DFT results

Q: What does r2SCAN meta-GGA give for V₂MoSi (space group Ama2, orthorhombic)?
A: The atomic volume is 13.3 Å^3/atom.

Task: estimate the r2SCAN+rVV10 result for K₂Ag₂Te₃ (space group Cmcm, orthorhombic).
Answer: atomic volume 30.8 Å^3/atom

Task: estimate the r2SCAN meta-GGA result for Hf₃MoZn₂ (space group Cmmm, orthorhombic).
Answer: atomic volume 18.1 Å^3/atom

Task: estimate the r2SCAN meta-GGA result for Sc3MgFe2 (space group P4/mmm).
Answer: atomic volume 19.3 Å^3/atom

Q: What does r2SCAN meta-GGA give for CoCuSb₂ (space group P3̄m1, trigonal)?
A: The atomic volume is 17.8 Å^3/atom.

Q: What does r2SCAN+rVV10 give for Tb₂TeSe₂ (space group Immm, orthorhombic)?
A: The atomic volume is 31.8 Å^3/atom.

Q: What does r2SCAN meta-GGA give for CoNi₅ (space group C2/m, monoclinic)?
A: The atomic volume is 10.5 Å^3/atom.

Task: estimate the r2SCAN+rVV10 result for C₄H₈CdCl₂N₈ (space group P2₁/c, monoclinic).
Answer: atomic volume 11.3 Å^3/atom
Measurements on C4H8CdCl2N8 (P21/c) find a volume of 11.85 Å³/atom (298 K, diffraction).